Computed values

In the lab, Pb3La (Pm-3m) shows a volume of 29.52 Å³/atom (diffraction). We ran GGA-PBEsol on Pb₃La (space group R-3m) and found that its volume per atom is 29 Å³ per atom. When TiTa2Al4 (space group I4/mmm) is calculated with SevenNet-0 (machine-learned potential), the frequency of the lowest Γ-point optical mode (negative values denote imaginary frequencies) is -77.69 1/cm.